Formula, Space group, System, Theory, Remark, Result, expt.
ordered TaAs0.5P0.5, "P-6m2, hexagonal", -, PBEsol, -, lattice parameter along the a axis 3.323 Å; c-axis lattice parameter 6.783 Å; mass per unit volume 11.98 g/cm3; average nearest-neighbor distance 2.538 Å, -
AgAl2Ti, "P-6m2, hexagonal", -, r2SCAN, doubtful, "ħω_p,c 2.179 eV", -
AlGaInP3, "P3m1, trigonal", -, PET-OMAD-S+D3(BJ) (machine-learned potential), -, bulk modulus 79 GPa, -
A15 IrV3, -, -, BLYP, -, volume per atom 14.2 Å³ per atom, volume = 13.70 Å³/atom (diffraction)
ordered Hf0.5Zr0.5N, "P-6m2, hexagonal", -, LDA, -, volume per atom 11.4 Å³ per atom, -
Al2AsInSb2, "I-4m2, tetragonal", -, PBEsol, -, lowest ω_opt(Γ) (< 0 if imaginary) 45.00 1/cm; Tr(κ_L)/3 at 300 K 10.31 W/m-K; basal-plane (⊥ c) lattice thermal conductivity at T = 300 K 12.28 W/m-K; isotropic average of the lattice thermal conductivity tensor at 300 K in the absence of isotopic disorder 10.37 W/m-K, -
AuCu I, -, -, PBEsol, -, elastic stiffness constant C13 162.1 GPa; elastic stiffness constant C33 180.1 GPa; elastic stiffness constant C44 74.72 GPa; polycrystalline Poisson's ratio ν (Hill average) 0.397; polycrystalline longitudinal sound velocity 3.812 km s⁻¹; transverse wave speed c_T in a polycrystalline solid 1.575 km s⁻¹, -
C2HfMoV, "R3m, rhombohedral", -, PBE, -, average DOS within approximately ±0.2 eV of the Fermi level 0.308 states/eV per atom, -
wurtzite cadmium selenide, "P63mc, hexagonal", "(0001)-plane biaxial strain: -3%, cell clamped out of plane", HSE06@PBE, -, calculated smallest valence-to-conduction band gap at the same k-point 1.528 eV, "unstrained CdSe (hexagonal, P63mc): band gap = 1.7 eV"
Cs3NaI4, Pm-3m, -, PET-OMAD-S (machine-learned potential), doubtful: the cell and its end members may not have kept one structure, excess enthalpy over a mechanical mixture of Fm-3m NaI and Fm-3m CsI 61.64 meV/atom, -
potassium telluride, "Fm-3m, cubic", -, GW (G0W0@LDA), -, calculated smallest valence-to-conduction band gap at the same k-point 3.676 eV, -
zinc-blende AlAs, F-43m, +0.75% biaxial strain in the (110) plane, r2SCAN+D3(BJ), -, volume per atom 22.8 Å³ per atom, unstrained AlAs (F-43m): volume = 22.67 Å³/atom (diffraction)
sphalerite (zinc(II) sulfide), -, uniaxially strained by -0.75% along [111], PBEsol, doubtful, ⟨ε_⊥⟩ 0.216 %, -
breithauptite (nickel antimonide), -, "under uniaxial strain of +3% in the [0001] direction, other dimensions fixed", PBEsol, -, electrical resistivity at 300 K 9.2 μΩ·cm, -
Si2GeSn, P-4m2, -0.5% biaxial strain in the (001) plane, GFN1-xTB (tight binding), -, volume per atom 24.8 Å³ per atom, -
ordered Sn0.625Si0.375, "P-43m, cubic", -, PET-OMAD-S (machine-learned potential), -, polycrystalline longitudinal sound velocity 4.124 km s⁻¹; transverse wave speed c_T in a polycrystalline solid 2.212 km s⁻¹; Θ_D (elastic) 240.1 K, -